DFT results

r2SCAN gives the (010) B₃NPAs surface (Cm, #8) (8.9 Å film) an ionization potential of 5.6 eV. PBEsol gives CaMgCu (Pbcm, #57) a DOS near EF (about ±0.4 eV) of 0.541 states/eV per atom, a GH of 22.05 GPa, an E_VRH of 56.29 GPa, a ν_VRH of 0.276, a polycrystalline P-wave velocity of 4.744 km s⁻¹ and a shear sound speed (polycrystalline) of 2.638 km s⁻¹. LC-ωPBE predicts that ordered MgGeSb₀.₅As₁.₅ (C2, #5) has a calculated Eg of 5.4 eV. mBEEF gives a neutral Sb vacancy (site 4 of 4) in InGa4AlSb6 (Cm) (36-atom cell, from the pure elements) (remark: doubtful: it includes the strain energy of another functional's geometry) a formation energy E_f of 3.0 eV. evGW0@r2SCAN gives Ba₂HgPSb (P-1, #2) a calculated largest gap near EF of 0.748 eV and a calculated HOMO-LUMO energy gap ΔEHL of 0.748 eV. GLLB-SC gives Ga8N2As3PSb2 (C2) a calculated Eg of 0.8 eV. TM predicts that BaPdSbO₆ (P312, #149) has a DOS near EF (about ±0.4 eV) of 0.617 states/eV per atom. HSE06 gives the (11-20) ordered Zr₀.₅Ti₀.₅As surface (P-3m1, #164) (5.5 Å film) a DOS near EF (about ±0.2 eV) of 0.388 states/eV per atom. HSE06 gives Au₅Ag₆Zn (Immm, #71) (remark: doubtful: it includes the strain energy of another functional's geometry) an enthalpy of formation of -0.1 eV/atom. HSE06 predicts that a (110) slab of ordered W₀.₅Mo₀.₅Ge₂ (about 9 Å thick, with V for the outermost Mo) has a DOS near EF (about ±0.2 eV) of 0.328 states/eV per atom, a DOS spin polarization near EF of -16.88 % and a largest atomic spin magnetic moment of 2.601 μB. EV93 predicts that Cu₂ZrF₈ (I422, #97) has a magnetization M of 0.2 Bohr magnetons per atom. r2SCAN predicts that the (100) surface of Hf5In2 (C2/m) (12.6 Å film) has a work function Φ of 3.7 eV. r2SCAN+rVV10 gives an O_S center in ordered AgInS₀.₅Te₁.₅ (C2, #5) (1 in 4) a substitution energy E_sub of -0.4 eV. PBEsol gives the (110) surface of Ta2MoFe (Fm-3m) (4.4 Å film) a work function Φ of 4.5 eV. PET-OMAD-S (machine-learned potential) predicts that the (110) ordered Sr₂.₅Ca₀.₅Zn₂ surface (P4/mmm, #123) (10.9 Å film) has a γ_surf of 0.4 J m⁻². Measurements on SrCaSn (Pnma) find a volume of 35.12 Å³/atom (diffraction). r2SCAN gives SrCaSn (Pnma, #62) an average volume per atom of 35 Å³ per atom. r2SCAN gives MnFe₃Co (Cm, #8) (remark: doubtful) a lowest ω_opt(Γ) (< 0 if imaginary) of 146.7 1/cm. PBEsol predicts that CaCu3Si4O12 (Im-3) (remark: doubtful) has a conduction-band effective mass of 6.86 m₀. HSE06+D3(BJ) predicts that a Bi_Mo center (site 1 of 2) in TaWMo₂Se₈ (Cm, #8) (1 in 4) (remark: doubtful: the cells may differ in a second way, such as a distortion that only some of them made, so their differences needn't come from the stated change) has a substitution energy E_sub of 5.3 eV. PBEsol gives the (101) Hf₄NbZn₅ surface (P4/mmm, #123) (13.0 Å film) a DOS near EF (about ±0.2 eV) of 0.763 states/eV per atom. r2SCAN predicts that a La_Y center in YRh₃Cu₂ (P6/mmm, #191) (1 in 6) has a DOS near EF (about ±0.4 eV) of 0.887 states/eV per atom. r2SCAN predicts that Nb4VN5 (P-6m2) has a DOS near EF (about ±0.4 eV) of 0.150 states/eV per atom. OFR2 gives the (010) TiIrO₄ surface (Pmn2₁, #31) (9.1 Å film) (remark: doubtful: the average over energy may be far from the value at the Fermi level itself, and can even change the other way) a DOS near EF (about ±0.2 eV) of 0.412 states/eV per atom. r2SCAN+D3(BJ) predicts that a neutral Al vacancy (site 1 of 2) in Al4GeSiO10 (Amm2) (48-atom cell) (remark: doubtful) has a calculated HOMO-LUMO energy gap ΔEHL of 0.291 eV.